DFT results

With PET-MAD-S 1.6 (machine-learned potential), we obtain for Nb2SiN (space group #38) a highest Γ-point phonon frequency of the simulation cell of 578.8 cm⁻¹.
Calculations on a (11-20)-oriented Ba2CaF6 surface (space group #164) (4.2 Å thick film) with DFT (PBEsol) yield a surface energy σ of 0.36 J/m^2.
Calculations on neutral interstitial F (F_i) in Si3C2 (space group #166) (40 atoms/cell) with r2SCAN+rVV10 yield a mean density of states in a window of roughly ±0.4 eV centred on E_F of 0.087 states/eV per atom.
With HSEsol, we obtain for HfO2 (space group Pca21) a computed widest DOS gap near the Fermi level E_F of 6.006 eV and a computed electronic gap between occupied and empty levels of 6.006 eV. In experiments on HfO2 (monoclinic, P21/c), the band gap is 5.8 eV.
With HSE06@PBE, we obtain for a (110)-oriented zinc-blende Si0.5Sn0.5 surface (H-terminated 10.7 Å slab) an IP of 4.85 eV.
Calculations on a (10-10)-oriented Zr3CN2 surface (space group #164) (8.5 Å thick film) with DFT (PBEsol) yield a ⟨d_NN⟩ of 2.139 Å, a film thickness t from the outermost nuclear positions of 7.111 Å and a shortest interatomic contact of 2.026 Å.
With DFT (PBEsol), we obtain for a (11-20)-oriented layered α-LiAlO2 surface (7.0 Å thick film) a computed bandgap energy of 3.28 eV.
With DFT-LDA, we obtain for a (11-20)-oriented α-MnTe surface (8.4 Å thick film) (remark: not the ground state) a magnetization M of 2.06 μ_B/atom.
Calculations on GaBN2 (space group R3m) with DFT (PBEsol) yield an enthalpy of formation of -0.60 eV/atom.
With DFT (PBE), we obtain for the (100) surface of LaIrSi3 (space group I4mm) (6.4 Å film) (remark: doubtful) a mean density of states in a window of roughly ±0.2 eV centred on E_F of 0.382 states/eV per atom.
With DFT (PBE), we obtain for a thin film exposing the (111) face of Ta (thickness ≈ 10 Å, Au substituted for the outermost Ta) a computed bandgap energy of 0.00 eV.
With DFT (PBEsol), we obtain for the (100) surface of SrCaTi2O6 (space group I-42m) (5.4 Å film) an E_vac − E_CBM of 2.39 eV.
Calculations on the (110) surface of IrCu (space group P4/mmm) (15.0 Å film) with DFT (PBEsol) yield a surface energy σ of 2.49 J/m^2.
With DFT (PBE), we obtain for 3C-GeC a volume of 12.2 A^3/atom.
Calculations on a (110)-oriented CoNiAl2 surface (space group #123) (6.1 Å thick film) with DFT-LDA yield a mean density of states in a window of roughly ±0.2 eV centred on E_F of 0.618 states/eV per atom, a degree of spin polarisation around E_F of 0.69 % and a maximum atom-resolved spin moment of 0.067 Bohr magnetons.
Calculations on a neutral Ti-on-P antisite (Ti_P) (site 1 of 2) in Ti2P (space group #189) (27 atoms/cell) with DFT-LDA yield a mean density of states in a window of roughly ±0.4 eV centred on E_F of 0.848 states/eV per atom.
Calculations on a (100)-oriented YRu2P2 surface (space group #139) (6.0 Å thick film) with DFT (PBEsol) yield a vacuum work function of 4.25 eV.
With PET-OMat-S+D3(BJ) (machine-learned potential), we obtain for Ge incorporated on the Ga sublattice (Ge_Ga) (next to 1 In and 3 Se) in In2Ga2SSe3 (space group #156) (1 in every 8, with +1% equibiaxial strain parallel to (0001) in the ordered crystal's frame) a substitution energy of 1.13 eV.
Calculations on a (110)-oriented CsCl-type LaHg surface (space group #221) (5.5 Å thick film) with r2SCAN meta-GGA (remark: doubtful: it includes the strain energy of another functional's geometry) yield a surface energy σ of 0.80 J/m^2.
Calculations on a (11-20)-oriented wurtzite InAs surface (10.7 Å thick film) with HSEsol yield an E_vac − E_CBM of 4.08 eV. Experimentally, InAs (cubic, F-43m) has an electron affinity of 4.9 eV.
With DFT-LDA, we obtain for a neutral B-on-Cu antisite in CuBS2 (space group I-42d) (32-atom cell) (remark: doubtful) a total spin magnetic moment of the cell of 0.338 Bohr magnetons and a maximum atom-resolved spin moment of 0.024 Bohr magnetons.
With MACE-MPA-0 (machine-learned potential), we obtain for CoCuAl2 (space group #31) an enthalpy of formation of -0.34 eV/atom.
Calculations on Zr2CuSe4 (space group #227) with DFT (PBEsol) yield a computed bandgap energy of 0.00 eV.
Calculations on cubic Li2S with HSE06@PBE yield a computed minimum direct energy gap of 5.322 eV.
Calculations on the (110) surface of InN (space group F-43m) (12.5 Å film) with r2SCAN meta-GGA yield a surface energy σ of 1.53 J/m^2.
Calculations on ordered Cd0.4Zn0.6Te (space group #119) with DFT-LDA yield a B_0 of 52 GPa.
Calculations on a (0001)-oriented AlP surface (space group #166) (19.7 Å thick film) with PET-OMAD-S (machine-learned potential) yield a surface energy σ of 1.20 J/m^2.
Calculations on a freestanding sheet of NbBiCl (space group #156) (number of layers: 1) with DFT-LDA yield a mean density of states in a window of roughly ±0.2 eV centred on E_F of 0.564 states/eV per atom.
Calculations on the (0001) surface of Pt2Ga3 (space group P-3m1) (10.4 Å film) with DFT (PBEsol) yield a ⟨d_NN⟩ of 2.562 Å, a film thickness t from the outermost nuclear positions of 8.795 Å and a shortest interatomic contact of 2.519 Å.
Calculations on a neutral H interstitial in NiAl (space group R-3m) (under +1.6% of biaxial strain in the (0001) plane ({111} on the underlying cubic axes), 32-atom cell) with DFT-LDA yield a mean density of states in a window of roughly ±0.4 eV centred on E_F of 0.457 states/eV per atom.
Calculations on tistarite (Ti2O3) with DFT (PBEsol) yield a calculated density of 4.687 g/cm^3, a ⟨d_NN⟩ of 1.999 Å, an a-axis lattice constant of 5.042 Å, a cell length c of 13.88 Å and an average nearest-neighbor distance around Ti (CN = 6) of 2.027 Å. In experiments on it, the density is 4.486 g/cm³ (corundum, calculated density) and a = 5.148, c = 13.636 Å (298 K).
With r2SCAN meta-GGA, we obtain for PtPdSi2 (space group P21/m) an enthalpy of formation of -0.62 eV/atom.